HInO2 (P213), neutral H vacancy, 64-atom cell by HSE06 hybrid DFT => calculated widest gap near the Fermi level 2.898 eV, calculated gap between filled and empty levels 2.898 eV, net spin moment of the cell 1 μB, largest spin moment on one atom 0.619 μB; vs lab value: HInO2 (Pmn21): optical gap 3.7 eV (at an unstated temperature, by diffuse reflectance, on a powder)
Ca₆TiO₈ (Fm3̄m), neutral O vacancy (5-fold site), 30-atom cell by r2SCAN meta-GGA => calculated widest gap near the Fermi level 3.095 eV, calculated gap between filled and empty levels 0.716 eV